DFT results

We ran r²SCAN on barium magnesium tungsten oxide (BaMgWO5) in P2_1/c and found that its atomic volume is 14.7 Å³ per atom.
We ran r²SCAN+rVV10 on indium monosulfide in C2/m and found that its atomic volume is 26.6 Å³ per atom. When InS (Pnnm) is measured, the volume is 23.29 Å³/atom (diffraction).
We ran r²SCAN on vanadium cobalt ruthenium silicide (VCoRuSi) in F-43m and found that its atomic volume is 12.2 Å³ per atom.
When Ag2S2O5 in P1 is calculated with r²SCAN+rVV10, the atomic volume is 13.8 Å³ per atom.